Computed values

In the lab, InSe (ε and β) at ambient pressure shows a band gap of 1.25 eV (298 K, direct, approximate). PBEsol+D3 gives monoclinic InSe (C2/m) (at 0.5 GPa) (remark: doubtful: this method may have relaxed the cell to another structure than the given one) a calculated bandgap energy of 0.00 eV.
As measured, unstrained RuTi (B2, Pm-3m) has a band gap of 0 eV (a metal, no gap). optB88-vdW predicts that RuTi (Pm-3m) (on the lattice of RuAl) has a calculated bandgap energy of 0.00 eV.
GGA-PBE predicts that W3HfC2N2 (Pmm2) has a calculated bandgap energy of 0.00 eV.
GLLB-SC gives magnesium aluminum niobium oxide (Mg2AlNbO6) (R3) (ordered R3 structure with 23% unlike-atom pairs) a calculated bandgap energy of 6.19 eV.
PW91 gives InAlO3 (R3c) a calculated bandgap energy of 2.29 eV.
DFT-LDA predicts that titanium tantalum niobium nitride (TiTaNb4N6) (P3m1) has a calculated bandgap energy of 0.00 eV.
PW91 predicts that thallium vanadium oxide (Tl4V2O7) (P-3m1) (+2% [1-100] uniaxial strain, lateral dimensions fixed) has a calculated bandgap energy of 2.64 eV.
DFT-LDA gives potassium aluminum ruthenium oxide (KAlRu2O6) (Imm2) (-1% biaxial strain parallel to (001)) a calculated bandgap energy of 0.00 eV.
In the lab, ScBa2TaO6 (Fm-3m) shows a band gap of 4.66 eV (powder, diffuse reflectance). HSE predicts that scandium barium tantalum oxide (ScBa2TaO6) (Pmm2) has a calculated bandgap energy of 2.66 eV.
HSE06@PBE gives SiMoN2Br4 (Amm2) a calculated bandgap energy of 2.79 eV.
HSEsol gives tin zinc oxide (SnZnO2) (P4mm) (under 3 GPa pressure) a calculated bandgap energy of 1.64 eV.
WC predicts that cobalt platinum silicide (Co3Pt2Si10) (I4/mmm) (in the Co3Ni2Si10 lattice) has a calculated bandgap energy of 0.00 eV.
HSE06@PBE predicts that MgHgSe2 (R3m) (+1.6% biaxial strain in the (0001) plane, other dimensions held) has a calculated bandgap energy of 0.87 eV.
GGA-PBEsol gives GeSi7 (Pmm2) a calculated bandgap energy of 0.40 eV.
DFT-LDA gives Ge3Si5C4 (Pm) a calculated bandgap energy of 0.00 eV.
GGA-PBEsol gives aluminum bismuth selenide (Al2BiSe4) (P4/nnc) a calculated bandgap energy of 2.24 eV.